| Formula | Space group | System | lab value | Functional | Remark | Result |
|---|---|---|---|---|---|---|
| orthorhombic tridymite (SiO2) | C2221 | (110) surface, 4.4 Å film | SiO2 (amorphous): mean surface energy 0.26 J/m² (siloxane (Si-O-Si) surface) | PBE+D3 | doubtful: it includes the strain energy of another functional's geometry | surface energy γ 0.69 J/m² |
| lithium silver chloride (LiAgCl2) | R3m | (11-20) face, 4.0 Å film | - | r2SCAN | - | computed smallest valence-to-conduction band gap at the same k-point 3.842 eV |
| SrF2 | Pnma | (010) surface, 3.8 Å film | SrF2 (fluorite, Fm-3m): surface energy 0.356 J/m² (controlled cleavage) | PBEsol | - | surface energy γ 0.43 J/m² |
| scandium aluminum oxide (ScAlO3) | R3c | - | ScAlO3 (Pnma): volume 9.30 Å³/atom (293 K, diffraction) | PBE | - | cell volume per atom 10.1 Å³ per atom |
| CrTiN2 | P4/mmm | (110) surface, 6.2 Å film | - | PBEsol | - | computed energy band gap 0.00 eV |
| Na4OBr2 | I4/mmm | substitutional P impurity at the O site (PO), 1 in 5 | - | LDA | - | net spin magnetization integrated over the cell 1 μ_B; maximum spin magnetic moment on a single atom 0.428 μ_B |
| Mn2FeSn | Ama2 | (100) surface, 4.3 Å film | - | PBE | - | electron work function 4.36 eV |
| SnSi3Ge4 | P3m1 | - | - | PBEsol | - | a-axis length 4.009 Å; unit-cell parameter c 13.25 Å |
| Cu2GaBSe4 | I-4 | - | - | PET-MAD-S 1.6+D3(BJ) (machine-learned potential) | - | lowest optical-branch frequency at the BZ center (negative for an imaginary mode) 66.54 cm-1 |
| cadmium zinc mercury sulfide (Cd9ZnHg2S12) | Cm | - | - | r2SCAN | - | ΔHf -0.71 eV atom⁻¹ |
| NiCo2Si6 | Immm | - | - | PBEsol | - | cell volume per atom 12.7 Å³ per atom |
| rock-salt CdTe | Fm-3m | - | CdTe (F-43m): formation enthalpy -92.5 kJ/mol (single crystal, 298 K) | LDA | doubtful: it includes the strain energy of another functional's geometry | ΔHf -0.20 eV atom⁻¹ |